r2SCAN predicts that ScAlO3 (Pnma, orthorhombic) has a formation energy of -3.56 eV/atom. r2SCAN gives the (001) surface plane of Fe3Te4 (I-42m, tetragonal) a surface energy of 0.10 J/m2. r2SCAN predicts that Ba4CaSi2Sb (I4/mcm, tetragonal) has a formation energy of -0.73 eV/atom. vdW-DF3-opt2 gives Ba8Zr3TiSe2S14 (Cmmm, orthorhombic) (without spin polarization) a formation energy of -2.01 eV/atom. HSE06+D3 gives ScClF2 (Cmcm, orthorhombic) a magnetic moment of 0.00 μB/atom. r²SCAN+rVV10 gives the (10-11) surface plane of GdCd7Zn8GeTe7Se8 (R3m, rhombohedral) (remark: perhaps lowered by a distortion) a surface energy of 0.60 J/m2. r2SCAN predicts that RuCuAl2 (P4/mmm, tetragonal) has a bulk modulus of 174 GPa. HSE06 gives TlBaSnTaO6 (F-43m, cubic) a calculated least direct gap of 3.28 eV, a calculated band gap with spin-orbit coupling of 3.25 eV, a density of 9.00 g/cm³ and an energy above competing phases of 54 meV/atom. r2SCAN predicts that Ti3SnC (Cmcm, orthorhombic) has a magnetic moment of 0.00 μB/atom. r2SCAN predicts that Mn8AlSi7N16 (I-4, tetragonal) has a shear modulus of 98 GPa and a Young's modulus of 251 GPa. r2SCAN gives a neutral N vacancy in YN (P63/mmc) a change of the net moment by a vacancy of 0.00 μB. r2SCAN gives the (0001) surface plane of Ir3BeSi2 (P-3m1, trigonal) a work function of 5.31 eV. r2SCAN gives the (001) surface of Mg5RhPd5Pb (P4/nmm) (remark: on (001), S nearest to Pb, H to Rh) a barrier to splitting gaseous H2S in r2SCAN of 0.36 eV, a barrier to splitting adsorbed H2S in r2SCAN of 0.52 eV and a transition-state energy for splitting H2S in r2SCAN of 0.36 eV. r2SCAN predicts that K4Cu2Te2S (I-42m) has a density of 3.38 g/cm³, an energy above competing phases of 163 meV/atom and a cohesive energy of 2.85 eV/atom. r2SCAN predicts that the (011) surface plane of TaW2Co2NiB3 (Pnma, orthorhombic) (without spin polarization) has a work function of 4.82 eV. r²SCAN+rVV10 predicts that the neutral point defect V_Te in Ba4Sr4Bi3SbTe2 (C2, monoclinic) (tellurium-rich environment) has a formation energy of 4.57 eV. r2SCAN gives RbLiAl8V2O18 (P-3m1, trigonal) a formation energy of -3.01 eV/atom. Measurements on CuAsSe (Pbcn) find a density of 5.5 g/cm³ (single crystal, measured density). r²SCAN+rVV10 predicts that CuAsSe (Pbcn, orthorhombic) has a density of 5.71 g/cm³, an energy above competing phases of -26 meV/atom and a cohesive energy of 3.45 eV/atom. r2SCAN gives WAl (P4/nmm, tetragonal) a bulk modulus of 200 GPa. r2SCAN predicts that YAlN2 (Pnma, orthorhombic) has a bulk modulus of 177 GPa. r²SCAN+rVV10 predicts that MgHg4SeS4 (I-4) has a binding energy of a hydrogen-like donor of 3.0 meV, an orbital radius of a hydrogen-like donor of 134.4 Å and a static permittivity that screens a point charge of 17.8. r2SCAN predicts that Zn15PdTe15 (Pmn21, orthorhombic) has a density of 5.73 g/cm³, an energy above competing phases of 39 meV/atom and a cohesive energy of 2.47 eV/atom. Experiment gives WO3 (P21/c) a volume of 13.24 Å³/atom (diffraction). LDA gives WO3 (Amm2, orthorhombic) a volume of 13.6 Å³/atom. r2SCAN predicts that RbAc5P4Te2 (P-3m1) has a bulk modulus of 48 GPa. r²SCAN+U predicts that RbLaF4 (R-3m, rhombohedral) has a bulk modulus of 46 GPa. HSE06 gives Rb2KBiO3 (P213, cubic) a volume of 24.9 Å³/atom. HSEsol gives Mg16Cd7Sb2Te23 (P1) a calculated band gap of 1.51 eV. r2SCAN predicts that the (011) surface plane of CoIrGe2 (P21/m, monoclinic) (slab: large) has an adsorption energy of H by r2SCAN of -0.57 eV, an adsorption energy of S by r2SCAN of -1.15 eV and an adsorption energy of H less that of S by r2SCAN of 0.58 eV. HSE06 predicts that In4Ga2O9 (C2/m) has a calculated band gap of 3.01 eV. r2SCAN gives BaNbF6 (R-3m, rhombohedral) a density of 2.99 g/cm³, an energy above competing phases of 94 meV/atom and a cohesive energy of 5.33 eV/atom. r2SCAN predicts that K7La5H2O10 (P-3m1, trigonal) has a calculated band gap of 3.99 eV. r2SCAN predicts that Li3CuCl4 (Pmn21, orthorhombic) has a density of 2.34 g/cm³ and a cohesive energy of 3.42 eV/atom.